{"formula": "ordered Mg₀.₂₅Hg₀.₅Zn₀.₂₅Te", "sg": "P4̄m2, #115", "case": "uniaxially strained by +1% along [001]", "xc": "HSE06", "calculated band gap [eV]": 1.10}
{"formula": "Li-Zr-Ir-Sn compound LiZrIrSn", "sg": "F4̄3m, #216", "xc": "r2SCAN", "volume [Å³ per atom]": 16.8}
{"formula": "MgNiGaO₄ (magnesium nickel gallium oxide)", "sg": "Imma, #74", "case": "(100)-plane biaxial strain: +1%, cell clamped out of plane", "xc": "PBEsol+DMFT", "maximum dynamically screened moment of a d shell in the paramagnetic state [μ_B]": 0.951, "largest instantaneous d-shell magnetic moment [μ_B]": 1.375, "quasiparticle mass renormalisation": 3.842}
{"formula": "RhCo2Ir2Al5", "sg": "P4/mmm", "xc": "r2SCAN", "elastic modulus C13 [GPa]": 140.4, "elastic modulus C33 [GPa]": 361.8, "elastic modulus C44 [GPa]": 142.8, "max. atomic spin moment m_s [μ_B]": 0.615, "VRH Poisson's ratio": 0.248, "v_L (polycrystal) [km s⁻¹]": 6.335}
{"formula": "Ba₂N (barium nitride)", "sg": "R3̄m, #166", "xc": "r2SCAN+D3(BJ)", "mass density [g cm⁻³]": 4.600, "nearest-neighbor distance averaged over all atoms [angstrom]": 2.741, "length of lattice vector a [angstrom]": 3.985, "unit-cell parameter c [angstrom]": 22.73, "mean bond length between the Ba site and its 3 nearest neighbours [angstrom]": 2.741, "lab value": "a = 4.029, c = 22.425 Å (293 K, diffraction)"}
{"formula": "Ti₃Nb₂S₂Se₈", "sg": "P3m1, #156", "xc": "MVS", "near-Fermi-level density of states (DOS, window half-width ≈ 0.4 eV) [states/eV per atom]": 0.407}
{"formula": "RuCo2NiSi2", "sg": "P3m1", "xc": "LDA", "net spin moment [μ_B/atom]": 0.09}
{"formula": "Yb-Pt compound YbPt₅", "sg": "Cm, #8", "xc": "PBEsol", "length of lattice vector a [angstrom]": 8.982, "cell length b [angstrom]": 5.246, "unit-cell parameter c [angstrom]": 5.170, "conventional-cell β [deg]": 124.8, "mean bond length between the Yb site and its 16 nearest neighbours [angstrom]": 3.092}